DFT results

GGA-PBEsol predicts that Al3RhGa2 (space group Immm, No. 71) has an atomic volume of 15.8 Å³ per atom.
GFN1-xTB (tight binding) gives rock-salt indium phosphide (space group Fm-3m, No. 225) ((110) biaxial strain, ε = -0.5%) an atomic volume of 20.0 Å³ per atom. Experimentally, unstrained InP (F-43m) has a volume of 25.27 Å³/atom (diffraction).
optPBE-vdW predicts that ordered Cu2Sn0.5Ge0.5S3 (space group Cm, No. 8) has an atomic volume of 20.1 Å³ per atom.
GGA-PBEsol predicts that HfZr2WN4 (space group Pmm2, No. 25) has an atomic volume of 11.1 Å³ per atom.
WC gives Ba2ZnP2 (space group Ibam, No. 72) an atomic volume of 27.8 Å³ per atom.
HSE gives BaCu2P4 (space group Fddd) an atomic volume of 21.2 Å³ per atom.
GGA-PBEsol predicts that Al2BN2P (space group Imm2) has an atomic volume of 11.1 Å³ per atom.
GGA-PBEsol predicts that TaVGa (space group Imma) (-1% biaxial strain in the (100) plane) has an atomic volume of 14.7 Å³ per atom.